Calculated properties

Compound & Space group & System & expt. & Method & Remark & Result \\
\hline
monoclinic Cu₂In₂SiGeSe₈ & C2, No. 5 & - & - & OFR2 & doubtful: it includes the strain energy of another functional's geometry & energy of mixing from CuInSiSe4 and CuInGeSe4 in the I-4 structure 1.404 meV/atom \\
LaTaO4 & C2/c & - & LaTaO4 (Cmc21): volume 13.70 Å³/atom (diffraction) & DFT (r2SCAN) & - & volume 13.8 Å³ per atom \\
Ti2V6C4As3P & Cm & - & - & DFT-PBEsol & - & formation energy -0.77 eV per atom \\
rhombohedral vanadium ditelluride & R3m, No. 160 & - & - & rev-vdW-DF2 & - & density of states within about 0.2 eV of the Fermi level 0.490 states/eV per atom; mean Fermi velocity 2.427 10⁵ m/s; spin polarisation near the Fermi level -48.01 %; largest spin moment on one atom 0.846 μB \\
orthorhombic Ag₂SnSe₃ & Fdd2, No. 43 & neutral silver-site vacancy (site 3 of 3), 24 atoms per supercell & undoped Ag2SnSe3 (phase not stated): band gap 0.81 eV (293 K, photoelectric measurements) & hybrid DFT (HSE06) & - & computed widest gap near the Fermi level 0.422 eV; computed gap between filled and empty levels 0.000 eV \\
MoRh4Pt4 & I4/mmm & (100) surface, 8.2 Å film & - & DFT (r2SCAN) & - & work function 5.17 eV \\
low-temperature orthorhombic La₂NiO₄ & - & scandium on the lanthanum site, 25% Sc doping & undoped La2NiO4 (Cmce): band gap 4.0 eV (charge-transfer gap from optical and X-ray absorption spectra) & hybrid DFT (HSE06) & - & computed widest gap near the Fermi level 3.298 eV; computed gap between filled and empty levels 3.298 eV; net spin moment of the cell 4 μB; largest spin moment on one atom 1.729 μB \\
trigonal CoAuIn₃ & P3m1, No. 156 & - & - & hybrid DFT (HSE06) & doubtful: it includes the strain energy of another functional's geometry & formation energy 0.04 eV per atom \\
La2PtSn2 & C2/m & - & - & hybrid DFT (HSE06) & - & computed band gap 0.00 eV \\
orthorhombic Au₅Ag & Cmmm, No. 65 & magnesium on the silver site, sublattice concentration 1/6 & - & DFT (r2SCAN) & - & density of states within about 0.4 eV of the Fermi level 0.258 states/eV per atom \\
A15 trichromium silicide & - & iron on the silicon site, 25% Fe doping & - & DFT (LDA) & - & density of states within about 0.4 eV of the Fermi level 0.867 states/eV per atom; spin polarisation near the Fermi level 1.39 %; net spin moment of the cell 1.88 μB; largest spin moment on one atom 1.405 μB \\
NbMoCo8Al2 & P3m1 & neutral Al vacancy (next to 3 Al, 12 Co and 1 Nb), 36-atom cell & - & r²SCAN+rVV10 & - & density of states within about 0.4 eV of the Fermi level 0.927 states/eV per atom; spin polarisation near the Fermi level -40.16 %; largest spin moment on one atom 1.844 μB \\
Hf3ZrO8 & P-42m & - & - & DFT (r2SCAN) & doubtful: the cell and its end members may not have kept one structure & energy of mixing from ZrO2 and HfO2 in the P4/nbm structure 1.047 meV/atom \\
orthorhombic Sr₄PSe₂ & Cmcm, No. 63 & arsenic on the phosphorus site, sublattice concentration 1/6 & - & r²SCAN+SOC & - & density of states within about 0.4 eV of the Fermi level 0.413 states/eV per atom \\
orthorhombic LaPdZn₂Si & Imm2, No. 44 & - & - & r²SCAN+SOC & - & density of states within about 0.2 eV of the Fermi level 0.470 states/eV per atom \\
tetragonal PtAgCu₂ & I4/mmm, No. 139 & nickel on the copper site, sublattice concentration 1/16 & - & DFT-PBEsol & - & density of states within about 0.4 eV of the Fermi level 0.421 states/eV per atom \\
tetragonal Cs₄OBr₂ & I4/mmm, No. 139 & - & - & WC & - & computed band gap 0.86 eV \\
monoclinic Ca₂HfTaN₄ & P2/m, No. 10 & phosphorus on the nitrogen site (next to 3 Ca, 2 Hf and 1 Ta), sublattice concentration 1/16 & - & DFT (r2SCAN) & - & density of states within about 0.4 eV of the Fermi level 0.205 states/eV per atom \\
triclinic Tl₅In₃Zr₂Te₈ & P1, No. 1 & - & - & DFT-PBEsol & - & energy of mixing from Tl4ZrTe4 and In4ZrTe4 in the C2/m structure 0.604 meV/atom \\
monoclinic BaSr₄Ca₈ & C2/m, No. 12 & (100)-oriented surface, slab thickness = 18.9 Å & - & DFT (LDA) & - & density of states within about 0.2 eV of the Fermi level 1.347 states/eV per atom \\
tetragonal IrRh₂Al₃ & P4/mmm, No. 123 & (101)-oriented surface, slab thickness = 11.3 Å & - & PET-MAD-S 1.6 (machine-learned potential) & - & surface energy 2.59 J/m² \\
cubic CaCu₃Sn₄O₁₂ & Im3̄, No. 204 & - & - & DFT (r2SCAN) & - & largest spin moment on one atom 0.675 μB \\
orthorhombic HfTa₂C₂ & Immm, No. 71 & - & - & WC & - & density of states within about 0.2 eV of the Fermi level 0.297 states/eV per atom \\
monoclinic Sn₂PtS₆ & C2/m, No. 12 & atomically thin sheet, thickness 1 layer & - & rev-vdW-DF2 & - & ionization energy 6.48 eV \\